First-principles data

compound  symmetry  case  method  result  experimental value
zinc-blende CdS  F-43m  -  PBE+D3(BJ)  lattice parameter along the a axis 5.855 Å; density 4.782 g/cc; mean nearest-neighbour distance 2.535 Å; minimum nearest-neighbour distance for Cd 2.535 Å  a = 5.82 Å (zincblende, synthetic), density = 4.87 g/cm³ (β, zincblende)
CoNiSi4  R-3m  -1% biaxial strain in the (10-10) plane  PBEsol  lattice parameter c 18.30 Å; density 5.091 g/cc; mean nearest-neighbour distance 2.278 Å; distance from cobalt to the closest atom in its first coordination shell 2.261 Å; maximum distance from Co to its first-shell neighbors 2.300 Å; out-of-plane strain normal to (101̄0) 0.854 %  -
monoclinic SiO₂  C2  -0.75% biaxial strain in the (001) plane  PET-OMat-S+D3(BJ) (machine-learned potential)  average volume per atom 17.0 Å3/atom  unstrained SiO2 (P3121): volume = 12.56 Å³/atom (diffraction)
ZrHfGeN  R3m  -1.5% uniaxial strain along [0001]  PBEsol  average transverse strain 0.592 %  -